Computed values

Task: estimate the PBE result for the orthorhombic HfIrSi<sub>2</sub> (100) surface (Pmn2<sub>1</sub>) (d<sub>slab</sub> = 6.1 Å).
Answer: mean distance to the nearest neighbour 2.512 Å, distance between the film's outermost nuclei 4.399 Å and shortest distance between two atoms 2.356 Å

Task: estimate the PBEsol result for the (10-10) surface of hexagonal diamond Si (P63/mmc) (16.7 Å film, hydrogen-capped) (remark: doubtful: it includes the strain energy of another functional's geometry).
Answer: surface energy relative to the bulk and H2 molecules 0.180 J/m²

Q: What does LDA give for the orthorhombic ordered Zr<sub>0.5</sub>Ti<sub>0.5</sub>Si (010) surface (Pmc2<sub>1</sub>) (d<sub>slab</sub> = 10.3 Å)?
A: The calculated band gap is 0.00 eV.

Task: estimate the PBEsol result for a neutral N vacancy in ScInN2 (R-3m) (under -2% of biaxial strain in the (0001) plane ({111} on the underlying cubic axes), 28-atom cell).
Answer: mean outward shift of the defect site's first shell of neighbours 0.017 Å and largest shift of a host atom 0.106 Å

Q: What does PBEsol+D3(BJ) give for a two-dimensional (2D) nanosheet of BiSbSeTe<sub>2</sub> (remark: doubtful)?
A: The electron affinity is 4.57 eV.

Q: What does PBEsol+D3 give for a two-dimensional (2D) nanosheet of monoclinic ordered BiSbSe<sub>1.5</sub>Te<sub>1.5</sub> (Pm) (number of layers: 2) (remark: doubtful)?
A: The ionization energy is 5.58 eV.

Q: What does PET-MAD-S 1.6+D3(BJ) (machine-learned potential) give for a neutral S-on-Se antisite (site 1 of 2) in Ga2SeS (P3m1) (32-atom cell, from the pure elements)?
A: The formation energy is -0.35 eV.

As measured, Ti (P63/mmc) has a mean surface energy of 1.7 J/m².
Task: estimate the r2SCAN result for the (110) surface of Ti (Fm-3m) (8.6 Å film).
Answer: surface energy 2.01 J/m²

Task: estimate the MACE-MPA-0 (machine-learned potential) result for Ga4AlAs5 (Cm).
Answer: volume 23.6 Å³ per atom

Task: estimate the PBEsol result for the (11-20) surface of NiCuAl (P3m1) (8.0 Å film).
Answer: density of states within about 0.2 eV of the Fermi level 0.620 states/eV per atom

Q: What does PBE+D3(BJ) give for a neutral Al-site vacancy (V<sub>Al</sub>) (site 3 of 4) in trigonal ordered AlSe<sub>0.75</sub>S<sub>0.25</sub> (P3m1) (supercell of 32 atoms) (remark: doubtful: the moment doesn't fit the electron count, so bands are partly filled on this k-mesh)?
A: The net spin moment of the cell is 0.556 μB and the largest spin moment on one atom is 0.025 μB.

As measured, bulk BaPtSb (P-6m2) has a band gap of 0 eV (a metal, no gap).
Q: What does PBE give for the hexagonal BaPtSb (11-20) surface (P-6m2) (d<sub>slab</sub> = 4.6 Å)?
A: The calculated band gap is 0.00 eV.

Q: What does PBE+D3(BJ) give for a two-dimensional (2D) nanosheet of rhombohedral ordered In<sub>0.5</sub>Ga<sub>0.5</sub>Se (R3m) (1-layer slab) (remark: doubtful)?
A: The ionization energy is 6.05 eV.

Q: What does PET-OMat-S (machine-learned potential) give for the cubic Li<sub>2</sub>PdAl (110) surface (F-43m) (d<sub>slab</sub> = 4.3 Å)?
A: The surface energy is 0.79 J/m².

Task: estimate the r2SCAN result for triclinic ordered Mg<sub>0.75</sub>Zn<sub>0.25</sub>Ge<sub>0.5</sub>Si<sub>0.5</sub>N<sub>2</sub> (P1).
Answer: mean distance from Mg to its 4 nearest neighbours 2.084 Å

Q: What does PBE give for a substitutional Ge impurity at the Ga site (Ge<sub>Ga</sub>) (site 2 of 2) in tetragonal ZnGa<sub>2</sub>Se<sub>4</sub> (I-4) (10% Ge doping, +3% biaxial strain in the (001) plane) (remark: doubtful)?
A: The net spin moment of the cell is 0.250 μB and the largest spin moment on one atom is 0.030 μB.

Q: What does PBE+D3(BJ) give for the tetragonal SiS<sub>2</sub> (110) surface (I-42d) (d<sub>slab</sub> = 8.0 Å)?
A: The ionization energy is 6.74 eV.

Task: estimate the WC result for the orthorhombic WMo<sub>2</sub>Si<sub>6</sub> (001) surface (C222) (d<sub>slab</sub> = 19.8 Å).
Answer: work function 4.52 eV

As measured, InP (F-43m) has a longitudinal speed of sound of 5.13 km/s (zincblende, 300 K), a transverse speed of sound of 3.1 km/s (zincblende, 300 K) and a Debye temperature of 321 K (zincblende, 300 K).
Task: estimate the r2SCAN result for zinc-blende InP.
Answer: longitudinal speed of sound in a polycrystal 4.952 km/s, transverse speed of sound in a polycrystal 2.727 km/s and elastic Debye temperature 306.6 K

In the lab, AuSb2 (Pa-3) shows a = 6.65 Å (C2 (pyrite type), diffraction) and a density of 9.98 g/cm³ (aurostibite, synthetic).
Task: estimate the PBE result for pyrite-type AuSb<sub>2</sub>.
Answer: lattice constant a 6.781 Å, density 9.382 g/cm³, mean distance to the nearest neighbour 2.813 Å and shortest distance between two atoms 2.813 Å

Task: estimate the BLYP result for a substitutional La impurity at the Sr site (La<sub>Sr</sub>) in monoclinic ordered Ba<sub>0.5</sub>Sr<sub>0.5</sub>O (C2/m) (-3.6% biaxial strain in the (11-20) plane (cubic {110}), 11.1% La substitution).
Answer: calculated widest gap near the Fermi level 2.268 eV and calculated gap between filled and empty levels 0.000 eV

Q: What does r2SCAN give for a substitutional S impurity at the N site (S<sub>N</sub>) in beta-TaNO (P2<sub>1</sub>/c) (x_S = 12.5%)?
A: The lattice constant a is 5.062 Å, the lattice constant b is 5.112 Å, the lattice constant c is 5.324 Å, the mean distance from the doped site to its 4 nearest neighbours is 2.350 Å and the change in volume per atom is 5.014 %.

Q: What does PBEsol give for a substitutional Cd impurity at the Ga site (Cd<sub>Ga</sub>) (site 2 of 3) in rhombohedral ordered Ga<sub>1.5</sub>Al<sub>0.5</sub>O<sub>3</sub> (R3) (1/12 substitution)?
A: The substitution energy is 4.41 eV.

Task: estimate the PBEsol result for a sheet of HfPtS4 (P2/m) (2 layers).
Answer: electron affinity 5.25 eV

Q: What does PBEsol give for a two-dimensional (2D) nanosheet of TiTe<sub>2</sub>?
A: The work function is 4.82 eV.

As measured, Co (fcc, Fm-3m) has a work function of 5 eV.
Q: What does LDA give for the cubic Co (111) surface (Fm-3m) (d<sub>slab</sub> = 8.1 Å)?
A: The work function is 5.35 eV.

Task: estimate the r2SCAN result for B substituting for C (site 1 of 2) in Si4C3Ge (Amm2) (8.33% B).
Answer: density of states within about 0.4 eV of the Fermi level 0.072 states/eV per atom

Q: What does PBE0@PBE give for monoclinic CdCN<sub>2</sub> (C2/m)?
A: The calculated band gap is 4.30 eV.

Experimentally, Na (Im-3m) has a bulk modulus of 6.42 GPa.
Q: What does PBE give for bcc Na?
A: The bulk modulus is 8 GPa.

When VO2 (P21/c) is measured, the work function is 4.81 eV.
Q: What does RPBE give for the rutile VO<sub>2</sub> (001) surface (d<sub>slab</sub> = 7.1 Å)?
A: The work function is 4.70 eV.

Experimentally, bulk Ta2O5 (phase not stated) has a band gap of 4.1 eV (approximate value).
Q: What does PBEsol give for the orthorhombic Ta<sub>2</sub>O<sub>5</sub> (010) surface (Cmmm) (d<sub>slab</sub> = 13.0 Å)?
A: The calculated band gap is 0.86 eV.

Q: What does LDA give for Ca6Ag6SbAsP4 (P-6)?
A: The formation energy is -0.83 eV per atom.